DFT results

When V_{Zn} (q = 0) in wurtz-kesterite Li2ZnSnSe4 (Zn-rich) is calculated with DFT (r2SCAN), the defect formation enthalpy ΔHf is 3.50 eV.

When Zn_{i} in Hg4 Mg1 Se5 (I-4m2, #119) is calculated with a hydrogen-like model (on r2SCAN+rVV10's band mass) (remark: a hydrogen-like estimate), the donor CTL below the CB minimum is 0.00 eV and the deepest defect level measured from the nearest band edge is 0.01 eV.

We ran hybrid DFT (HSE06) on Nb2 O7 Sn2 (Cmc21, #36) and found that its atomic volume is 14.1 Å3/atom.

We ran DFT (r2SCAN) on a (001)-oriented surface of Nb1 P1 Zr1 (Pnma, #62) and found that its vacuum work function is 3.93 eV.

When 2H-WSe2 is calculated with r2SCAN+D4, the net magnetic moment μ is 0.00 Bohr magnetons per atom.

We ran hybrid DFT (HSE06) on (C6H13N2)(H2AsO4)·H2O (P-1, #2) and found that its calculated direct band gap is 5.61 eV and its calculated band gap including spin-orbit coupling is 5.59 eV.

When F40 In1 Mg8 Sb7 (P1, #1) is calculated with DFT (r2SCAN), the atomic volume is 13.5 Å3/atom.

We ran hybrid DFT (HSE06) on AgCu2PSe4 (P-42m) and found that its atomic volume is 30.6 Å3/atom.

When Cs1 Er1 Te3 Zn1 (Cmcm, #63) is calculated with hybrid DFT (HSE06), the atomic volume is 36.7 Å3/atom. Measurements on it find a volume of 35.01 Å³/atom (153 K, diffraction).

When a (001)-oriented surface of Al1 As3 Ba3 (Cmce, #64) is calculated with the study of adsorption in HSE06+D4 (starting from r2SCAN+rVV10's structures), the CO adsorption energy (HSE06+D4) is -0.39 eV.

When Cd1 Hg1 Te2 (P-4m2, #115) is calculated with r2SCANh, the calculated direct band gap is 0.75 eV, the calculated band gap including spin-orbit coupling is 0.48 eV, the calculated density is 6.73 g/cc and the E_compound − E_competing phases is 5 meV atom⁻¹.

We ran r2SCAN+rVV10 on eta-carbide-type Mo3Co3N and found that its calculated density is 9.61 g/cc, its E_compound − E_competing phases is 9 meV atom⁻¹, its atomisation energy per atom is 5.56 eV per atom and its D(EF) is 0.64 per eV per atom.

When Mg1 Se1 Te1 Zn1 (R3m, #160) is calculated with hybrid DFT (HSE06), the calculated direct band gap is 2.45 eV, the calculated density is 4.41 g/cc and the E_compound − E_competing phases is 26 meV atom⁻¹.

When Th1 Zn12 (I4/mmm, #139) is calculated with DFT (r2SCAN), the modulus of elasticity in shear is 61 GPa and the E is 152 GPa.

When a (10-14)-oriented surface of In1 Mg3 (R-3m, #166) is calculated with r2SCAN+rVV10, the vacuum work function is 3.87 eV.

When Al1 Hf1 Ti1 (P-3m1, #164) is calculated with DFT (r2SCAN), the heat of formation is -0.29 eV per atom.

We ran DFT (r2SCAN) on N1 Ti2 Zn1 (Cmcm, #63) and found that its heat of formation is -1.18 eV per atom.

When a (010)-oriented surface of Bi1 Na2 Sn1 (Pbcm, #57) is calculated with r2SCAN+rVV10, the vacuum work function is 2.42 eV.

We ran r2SCAN+rVV10 on pyroxene-type BiGaO3 and found that its me* is 0.36 m0.

When a neutral N vacancy in Ba3GaN3 (P63/m) is calculated with DFT (r2SCAN) (remark: unsure), the change in total cell magnetization due to one vacancy is 0.00 μB.

When Ti63Bi (Fmm2) is calculated with DFT-PBEsol, the atomic volume is 16.8 Å3/atom.

When a (0001)-oriented surface of Cu4 La1 Sc1 (P6/mmm, #191) is calculated with r2SCAN+rVV10, the E_surf is 1.42 J/m^2.

We ran r2SCAN+rVV10 on Al4 Cd1 S1 Sb4 (I-4, #82) and found that its atomic volume is 27.8 Å3/atom.

When Cu3Mn4ThO12 (Im-3) is calculated with DFT (r2SCAN), the heat of formation is -2.00 eV per atom.